DFT results

Ga substituting for Si (next to 1 C) in Si6CGe5 (space group C222) (1 in 12) was studied in PBEsol, where its substitution energy equals 0.12 eV.
A (110)-oriented slab of Mg₂Sc₂MnS₆ (around 10 Å in thickness, indices relative to the ordered structure's axes, outermost S exchanged for Se) was studied in PBEsol+DMFT, where its largest lasting moment of a d shell in the paramagnet equals 4.745 μB and its largest instantaneous moment of a d shell equals 4.772 μB.
Within PBEsol, Pb_Ti in Ba₂TiNbO₆ (space group Fm-3m, no. 225) (1 in every 4 substituted) is found to have a substitution energy of 7.11 eV.
The (11-20) surface of NiSiP2 (space group P3m1) (3.4 Å film) was studied in r2SCAN, where its density of states within about 0.2 eV of the Fermi level equals 0.611 states/eV per atom.
Within HSE06, CoIn2 (space group I4/mcm) (remark: doubtful: it includes the strain energy of another functional's geometry) is found to have a formation energy of 0.21 eV/atom.
Within HISS, FePt₂ (space group I4₁/amd, no. 141) is found to have a calculated band gap of 0.00 eV.
Zn₃S₂Te (space group P6₃mc, no. 186) was studied in PBEsol (remark: doubtful: the gap is so narrow that the bands may be inverted), where its hole mass (harmonic mean over directions) equals 0.270 m_e.
Rb substituting for Ba (site 1 of 2) in 6H-BaRuO3 (space group P63/mmc) (1 in 6) was studied in PBEsol+DMFT, where its largest lasting moment of a d shell in the paramagnet equals 1.431 μB and its largest instantaneous moment of a d shell equals 2.085 μB.
A neutral Sc-on-Y antisite (site 1 of 4) in Y6ScAlN8 (space group P2/m) (32-atom cell, from the pure elements) was studied in TM (remark: doubtful: it includes the strain energy of another functional's geometry), where its formation energy equals -0.24 eV.
Within HSE06, the (110) surface of Bi₂SeO₆ (space group Ccce, no. 68) (slab thickness = 5.3 Å) is found to have an electron affinity of 2.77 eV.
In_Sn (site 3 of 3) in Ni₅Sn₇ (space group I4mm, no. 107) (1 in every 21 substituted) was studied in LDA (remark: doubtful: it includes the strain energy of another functional's geometry), where its substitution energy equals -0.53 eV.
In_Tl in YPdTl (space group P31m, no. 157) (1 in every 9 substituted) was studied in r2SCAN, where its substitution energy equals -0.53 eV.
Pt₃Ni (space group Pmmm, no. 47) was studied in r²SCAN+rVV10 (remark: doubtful: it includes the strain energy of another functional's geometry), where its formation energy equals -0.05 eV/atom.
Within rev-vdW-DF2, the (110) surface of MoMnFeAl (space group F-43m) (8.2 Å film) is found to have a magnetic moment of 0.47 μB/atom.
Within PET-OMat-S (machine-learned potential), Ti₂Si₃C₅ (space group Cm, no. 8) is found to have a bulk modulus of 181 GPa.
Within vdW-DF-cx, the (110) surface of Mo₂RhNi (space group Pmmm, no. 47) (slab thickness = 6.6 Å) is found to have a density of states within about 0.2 eV of the Fermi level of 1.174 states/eV per atom.
Within r²SCAN+D3(BJ)-ATM, Cd_Ta in trirutile-type MgTa₂O₆ (1 in every 8 substituted) (remark: doubtful: the moment doesn't fit the electron count, so bands are partly filled on this k-mesh) is found to have a calculated widest gap near the Fermi level of 3.080 eV and a calculated gap between filled and empty levels of 0.000 eV. When MgTa2O6 (P42/mnm) is measured, the optical gap is 4.28 eV (at an unstated temperature, from the absorption edge in transmission, on a single crystal).
V_C× in Y₈CN₃ (space group R-3m, no. 166) (48-atom cell, μ_i = μ_i(pure element)) was studied in r2SCAN, where its formation energy equals 2.41 eV.
The (11-20) surface of RaRhF₆ (space group R-3m, no. 166) (slab thickness = 3.8 Å) was studied in r2SCAN, where its electron affinity equals 6.32 eV.
N_S (site 2 of 3) in gamma-Li₃PS₄ (1 in every 16 substituted) was studied in r²SCAN+D3(BJ)-ATM, where its substitution energy equals 2.32 eV.
Within r2SCAN, Co substituting for Fe in RuFeSi (space group Cmcm) (12.5% Co) is found to have a density of states within about 0.4 eV of the Fermi level of 0.631 states/eV per atom, a spin polarisation near the Fermi level of -44.99 %, a net spin moment of the cell of 21.22 μB and a largest spin moment on one atom of 2.550 μB.
The (11-20) surface of MnCuGa (space group P-6m2, no. 187) (slab thickness = 10.2 Å) was studied in AM05, where its density of states within about 0.2 eV of the Fermi level equals 0.664 states/eV per atom, its spin polarisation near the Fermi level equals -41.12 % and its largest spin moment on one atom equals 3.391 μB.
The (100) surface of Sr₂Ca₂Bi₂S (space group I4/mmm, no. 139) (slab thickness = 12.9 Å) was studied in r2SCAN, where its surface energy equals 0.65 J/m2.
The (110) surface of LaCu₂SnSb (space group P4/nmm, no. 129) (slab thickness = 4.4 Å) was studied in MACE-MPA-0 (machine-learned potential) (remark: doubtful: the cells may differ in a second way, such as a distortion that only some of them made, so their differences needn't come from the stated change), where its surface energy equals 0.71 J/m2.